Simulation summary

Calculations on cubic PbVO3 [Pm-3m, no. 221] with DFT (PBE) yield a volume per atom of 12 Å^3/atom. When PbVO3 (P4mm) is measured, the volume is 13.53 Å³/atom (300 K, diffraction).
Calculations on TiNbRu2 [Fm-3m, no. 225] with DFT (PBE) yield a volume per atom of 15 Å^3/atom.
With hybrid DFT (HSE06), we obtain for KAu3Se2 [P-3m1, no. 164] a volume per atom of 31 Å^3/atom.
With DFT (r2SCAN), we obtain for Hf6Ta4Co7 [I4/mmm, no. 139] a volume per atom of 16 Å^3/atom.
Calculations on K4Sb2Br3Cl9 [P-1, no. 2] with HSEsol yield a volume per atom of 31 Å^3/atom.
Calculations on Nb2Co4InGa [R-3m, no. 166] with DFT (r2SCAN) yield a volume per atom of 14 Å^3/atom.
Calculations on BiZnO2Cl [P4mm, no. 99] with r²SCAN+rVV10 yield a volume per atom of 18 Å^3/atom.
With r²SCAN+rVV10, we obtain for W2O5Cl2 [C2/c, no. 15] a volume per atom of 18 Å^3/atom.
With DFT (r2SCAN), we obtain for Mg3ScN3 [R-3, no. 148] a volume per atom of 12 Å^3/atom.
Calculations on K2CoH7 [Cm, no. 8] (no spin) with DFT (r2SCAN) yield a volume per atom of 12 Å^3/atom.
Calculations on AgPb2Au3S4 [P-1, no. 2] with optB86b-vdW yield a volume per atom of 24 Å^3/atom.
With DFT (r2SCAN), we obtain for MnTaN [P4/nmm, no. 129] a volume per atom of 12 Å^3/atom.
With hybrid DFT (HSE06), we obtain for Sr3Dy2O6 [R-3c, no. 167] a volume per atom of 16 Å^3/atom.
With DFT (r2SCAN), we obtain for BaCd(CO3)F2 [P63/mmc] a volume per atom of 13 Å^3/atom.
With r²SCAN+rVV10, we obtain for IrSeBr [R-3, no. 148] a volume per atom of 22 Å^3/atom.
Calculations on PdTlPb6 [P4bm, no. 100] with DFT (r2SCAN) yield a volume per atom of 30 Å^3/atom.
With DFT (PBE), we obtain for GeSi3C4 [Pmn21, no. 31] a volume per atom of 11 Å^3/atom.
With DFT (PBE), we obtain for RaCaSn [Pnma] a volume per atom of 40 Å^3/atom.
Calculations on LuMgTl [P-62m, no. 189] with DFT (r2SCAN) yield a volume per atom of 24 Å^3/atom.
Calculations on NbRh2Zn [I4/mmm, no. 139] with DFT (r2SCAN) yield a volume per atom of 15 Å^3/atom.
With DFT (r2SCAN), we obtain for Ce2AlB9 [Cmmm, no. 65] a volume per atom of 12 Å^3/atom.
Calculations on hafnium monosilicide (HfSi) [Pm-3m, no. 221] with DFT (r2SCAN) yield a volume per atom of 18 Å^3/atom. Experimentally, HfSi (Pnma) has a volume of 16.97 Å³/atom (diffraction).
Calculations on half-Heusler LiMgSb [F-43m, no. 216] with HSEsol yield a volume per atom of 24 Å^3/atom.
With DFT (PBE), we obtain for K4BeP2 [R-3m, no. 166] a volume per atom of 33 Å^3/atom. When it is measured, the volume is 32.36 Å³/atom (diffraction).
With r²SCAN+U, we obtain for BaNiCoO4 [R-3, no. 148] a volume per atom of 15 Å^3/atom.
Calculations on LaCu [Pm-3m, no. 221] with DFT (r2SCAN) yield a volume per atom of 24 Å^3/atom.
Calculations on cubic RbNiF3 [Pm-3m] with r²SCAN+U yield a volume per atom of 14 Å^3/atom. Measurements on RbNiF3 (P63/mmc) find a volume of 14.10 Å³/atom (diffraction).
Calculations on silver copper sulfide (AgCuS) [Pnma, no. 62] with DFT (PBE) yield a volume per atom of 19 Å^3/atom. As measured, AgCuS (Pmc21) has a volume of 17.63 Å³/atom (120 K, diffraction).
With r²SCAN+rVV10, we obtain for Pd3BrCl5 [P1] a volume per atom of 23 Å^3/atom.
With DFT (r2SCAN), we obtain for Ba2BiMnO6 [Fm-3m, no. 225] a volume per atom of 14 Å^3/atom.
With r²SCAN+rVV10, we obtain for dicalcium nitride (Ca2N) [P63/mmc, no. 194] a volume per atom of 24 Å^3/atom. As measured, Ca2N (R-3m) has a volume of 24.02 Å³/atom (298 K, diffraction).
Calculations on UO2(OH)2·H2O [Cc] with r²SCAN+rVV10 yield a volume per atom of 11 Å^3/atom.